First-principles data

The neutral Va_C defect in Nb2SC MAX phase (P63/mmc, No. 194) (32-atom supercell) was studied in DFT (PBEsol), where its electronic density of states near the Fermi level (within about 0.4 eV) equals 0.422 states/eV per atom. The neutral Va_O defect in rutile-type iridium dioxide (O-rich case, periodic cell with 24 atoms) was studied in r2SCAN meta-GGA (remark: doubtful: it includes the strain energy of another functional's geometry), where its defect formation energy equals 3.60 eV. The (11-20) surface of Cd2SSe (R3m) (6.3 Å film) was studied in DFT (PBE), where its E_vac − E_CBM equals 4.08 eV. rock-salt MgSe (Fm-3m) was studied in r2SCAN+D3(BJ)-ATM, where its highest Γ-point phonon frequency of the simulation cell equals 227.2 cm⁻¹. Within optB88-vdW, Li3Ga2 (R-3m) is found to have an electronic density of states near the Fermi level (within about 0.4 eV) of 0.186 states/eV per atom. Li2CoCl4 (Cmmm, No. 65) was studied in DFT (PBE), where its a-axis length equals 7.321 Å, its b-axis length equals 10.27 Å and its unit-cell edge length c equals 3.637 Å. Experiment gives it a = 7.139, b = 10.19, c = 3.594 Å (low temperature orthorhombic, 3.5 K, neutron powder diffraction, on the paper's own axes). Within DFT (PBE), the (010) surface plane of ScTiN2 (Pmmn, No. 59) (6.6 Å thick layer) is found to have a surface energy γ of 1.16 J m⁻². Within DFT (PBE), ZnIn2Te4 (I-4) is found to have an electron effective mass m* of 0.09 m_e.